First-principles data

PET-OMAD-S (machine-learned potential) gives TaW2Ru (Pm) a volume of 15.6 Å³/atom.

HSE06 predicts that Li2BiAsO6 (C2) has a volume of 11.3 Å³/atom.

r2SCAN gives Ni5Ge (C2/m) a volume of 10.9 Å³/atom.

Experimentally, unstrained AlN (P63mc) has a volume of 10.43 Å³/atom (diffraction). MEAM (force field) predicts that AlN (aluminium nitride) (F-43m) (-3% biaxial strain in the (001) plane) has a volume of 10.2 Å³/atom.

PET-OMat-S (machine-learned potential) predicts that Ag2SiSe3 (P2_1/c) has a volume of 25.1 Å³/atom.

In experiments on SiSe2 (Ibam) at ambient pressure, the volume is 28.28 Å³/atom (diffraction). HSE06 gives SiSe2 (silicon(IV) selenide) (I-42d) (at 6 GPa) a volume of 22.1 Å³/atom.

PBEsol predicts that HfTi3Ge2 (Fmm2) has a volume of 16.6 Å³/atom.

PBEsol predicts that NaAgTe (F-43m) has a volume of 26.2 Å³/atom.

HSE06 gives Y2S (P63mc) a volume of 25.9 Å³/atom.

rigid-ion Morse (force field) predicts that BaCaGe4O10 (P1) (remark: doubtful) has a volume of 12.4 Å³/atom.

HSEsol+SOC gives PdCoO2 delafossite (+0.8% biaxial strain in the (10-10) plane) a volume of 10.0 Å³/atom.

LDA gives Ga3AlAsSb3 (Pmm2) (+2.4% biaxial strain in the (100) plane) a volume of 27.3 Å³/atom.

optPBE-vdW predicts that V5Si (Cmmm) has a volume of 13.3 Å³/atom.

PET-OMat-S+D3(BJ) (machine-learned potential) predicts that Ag2ZnSiSe3S (Pmn2_1) has a volume of 22.9 Å³/atom.

PBEsol predicts that Ba2CaS3 (P-3m1) has a volume of 28.4 Å³/atom.

HSE06 gives ordered ZrIn0.5Al0.5 (P4/mmm) (-1% biaxial strain in the (100) plane) a volume of 20.3 Å³/atom.